Calculated properties

Measurements on undoped MgSe (zincblende, F-43m) find a band gap of 4.0 eV. According to DFT-HSE06, substitutional Rh on the Mg site in zinc-blende MgSe (F-43m) (on 1 of 27 sublattice sites) (remark: doubtful) has a calculated largest gap near E$_F$ of 2.133 eV.
At the DFT-HSE06 level, substitutional In on the Ge site (6-fold site) in orthorhombic CaGe$_2$O$_5$ (Pbam) (on 1 of 8 sublattice sites) shows a calculated largest gap near E$_F$ of 3.456 eV, a net magnetic moment of the simulation cell (spin only) of 1 Bohr magnetons and a maximum spin magnetic moment on a single atom of 0.315 Bohr magnetons.
Experimentally, undoped In2S3 (I41/amd) has a band gap of 2.12 eV (powder, optical characterisation). At the DFT-HSE06 level, Ni substituting for In in In2S3 (R-3c) (1 in 12) shows a calculated largest gap near E$_F$ of 1.115 eV, a calculated E$_{LUMO}$ − E$_{HOMO}$ of 0.000 eV, a net magnetic moment of the simulation cell (spin only) of 1 Bohr magnetons and a maximum spin magnetic moment on a single atom of 1.289 Bohr magnetons.
According to DFT-r2SCAN, a neutral La-on-Na antisite defect (site 2 of 2) in rhombohedral I$_6$LaNa$_2$Tl (R3) (simulation box of 30 atoms) has a calculated largest gap near E$_F$ of 2.804 eV and a calculated E$_{LUMO}$ − E$_{HOMO}$ of 0.227 eV.
At the PBEsol+D3(BJ) level, rhombohedral ordered Ga$_{0.875}$Al$_{0.125}$P (R3m) shows a calculated largest gap near E$_F$ of 1.465 eV and a calculated E$_{LUMO}$ − E$_{HOMO}$ of 1.465 eV.
According to DFT-HSE06, substitutional Ti on the W site in monoclinic CaO$_4$W (C2/c) (on 1 of 4 sublattice sites) has a calculated largest gap near E$_F$ of 3.310 eV, a calculated E$_{LUMO}$ − E$_{HOMO}$ of 1.544 eV, a net magnetic moment of the simulation cell (spin only) of 2 Bohr magnetons and a maximum spin magnetic moment on a single atom of 0.758 Bohr magnetons.
Experimentally, Sb2Te3 (R-3m) has a band gap of 0.28 eV. At the r2SCANh level, rhombohedral Sb$_2$Te$_3$ shows a calculated largest gap near E$_F$ of 0.554 eV and a calculated E$_{LUMO}$ − E$_{HOMO}$ of 0.554 eV.
Measurements on undoped MgO4W (wolframite, monoclinic, P2/c) find a band gap of 4.06 eV. According to HISS, substitutional Mn on the Mg site in wolframite-type MgO$_4$W (P2/c) (on 1 of 4 sublattice sites) has a calculated largest gap near E$_F$ of 4.166 eV, a calculated E$_{LUMO}$ − E$_{HOMO}$ of 4.166 eV and a net magnetic moment of the simulation cell (spin only) of 5 Bohr magnetons.
At the DFT-r2SCAN level, substitutional Pb on the In site (next to 3 As and 1 Sb) in trigonal ordered In$_{0.25}$Al$_{0.75}$As$_{0.125}$Sb$_{0.875}$ (P3m1) (on 1 of 6 sublattice sites) shows a calculated largest gap near E$_F$ of 0.626 eV and a calculated E$_{LUMO}$ − E$_{HOMO}$ of 0.000 eV.
At the OFR2 level, substitutional Br on the Se site (site 4 of 6) in monoclinic BiSb$_3$Se$_6$ (P2$_1$/m) (on 1 of 24 sublattice sites) shows a calculated largest gap near E$_F$ of 0.467 eV and a calculated E$_{LUMO}$ − E$_{HOMO}$ of 0.000 eV.
In experiments on undoped O3TiZn (R-3), the band gap is 3.1 eV. At the TPSSh level, substitutional Pb on the Ti site in ilmenite-type O$_3$TiZn (R-3) (on 1 of 8 sublattice sites) shows a calculated largest gap near E$_F$ of 3.479 eV and a calculated E$_{LUMO}$ − E$_{HOMO}$ of 3.479 eV.
At the r2SCAN+D3(BJ)-ATM level, orthorhombic ordered GaSe$_{0.5}$S$_{0.5}$ (Pmn2$_1$) shows a calculated largest gap near E$_F$ of 1.720 eV and a calculated E$_{LUMO}$ − E$_{HOMO}$ of 1.720 eV.